Computed values

compound, space group, observed, theory, result
MgCN2, R-3m, -, hybrid DFT (HSE06), calculated smallest direct gap 5.96 eV
Sr3Sc2O6, I4/mmm, -, hybrid DFT (HSE06), calculated smallest direct gap 4.04 eV; calculated band-gap energy (incl. SOC) 4.04 eV
Lu2O2Se, P-3m1, -, r2SCANh, calculated smallest direct gap 3.17 eV; calculated band-gap energy (incl. SOC) 2.93 eV; density 9.45 g/cm3; energy relative to the most stable decomposition products -79 meV atom⁻¹
BaCaSn, Pnma, -, hybrid DFT (HSE06), calculated smallest direct gap 0.67 eV; calculated band-gap energy (incl. SOC) 0.56 eV
α-Al2O3, -, "band gap = 8.8 eV (α, 300 K)", hybrid DFT (HSE06), calculated smallest direct gap 8.14 eV
β-SnS, Cmcm, "SnS (Pnma): band gap = 1.06 eV (single crystal, 300 K, indirect, XPS and IPES), density = 5.08 g/cm³ (288 to 298 K); SnS (orthorhombic puckered-layer (Pmcn), Pnma): smallest direct gap = 1.28 eV (300 K, polarized reflection/transmission)", HSE06+D3, calculated smallest direct gap 0.96 eV; calculated band-gap energy (incl. SOC) 0.30 eV; density 5.54 g/cm3; energy relative to the most stable decomposition products 17 meV atom⁻¹
ordered CuAlTe1.5S0.5, C2, -, hybrid DFT (HSE06), calculated smallest direct gap 2.05 eV; calculated band-gap energy (incl. SOC) 1.93 eV
TeSe4, Cc, "Te0.2Se0.8 (alloy, P3121): band gap = 1.53 eV (film, transmittance and reflectance)", hybrid DFT (HSE06), calculated smallest direct gap 1.33 eV